DFT results

Ga6NP5 (C222, #21) was studied in LDA, where its hole mass (harmonic mean over directions) equals 0.187 m_e. Within rev-vdW-DF2, Pb2Cd3S4Se (Imm2, #44) is found to have a hole mass (harmonic mean over directions) of 0.873 m_e. Within rSCAN, InScGaAlO6 (R3, #146) (uniaxial strain ε = +1.5% along [0001]) (remark: doubtful) is found to have a hole mass (harmonic mean over directions) of 2.774 m_e. Mg2CdZnO4 (P4/mmm, #123) was studied in LDA (remark: doubtful: the gap is so narrow that the bands may be inverted), where its hole mass (harmonic mean over directions) equals 0.636 m_e. Within PBE, 2H-YCuO2 (P63/mmc, #194) (at 3 GPa) (remark: doubtful) is found to have a hole mass (harmonic mean over directions) of 1.698 m_e. Within PBEsol, cubic CaHfO3 (at 8 GPa) (remark: doubtful) is found to have a hole mass (harmonic mean over directions) of 1.277 m_e. NaLiI6O16 (P-4, #81) (at 2.5 GPa) was studied in PBE (remark: doubtful), where its hole mass (harmonic mean over directions) equals 1.792 m_e. Within RPBE, B2NP (P-4m2) is found to have a hole mass (harmonic mean over directions) of 0.295 m_e. ordered AlSe0.75S0.25 (P3m1, #156) ((0001) in-plane biaxial strain of +3%, no out-of-plane cell relaxation) was studied in revPBE+D3(BJ), where its hole mass (harmonic mean over directions) equals 0.432 m_e, its energy relative to the unstrained cell equals 14.77 meV/atom and its mean in-plane stress, positive in tension equals 3.435 GPa. ordered Ge0.75Si0.25O2 (R-3, #148) (uniaxial strain ε = -1.6% along [1-100]) was studied in PBEsol, where its hole mass (harmonic mean over directions) equals 0.901 m_e, its energy relative to the unstrained cell equals 3.091 meV/atom and its uniaxial stress, positive in tension equals -7.406 GPa. CdGa2S4 (Fd-3m) was studied in r²SCAN, where its hole mass (harmonic mean over directions) equals 0.697 m_e. In the lab, CdGa2S4 (I-4) shows a hole mass of 0.59 m_e (single crystal, 10 K, analysis of measured exciton spectra). Within PBEsol, Ga2AlP3 (I-4m2) is found to have a hole mass (harmonic mean over directions) of 0.249 m_e, a shear modulus (Hill average) of 49.77 GPa, a Young's modulus (Hill average) of 124.7 GPa, an elastic constant C11 of 159.2 GPa and an elastic constant C12 of 32.21 GPa.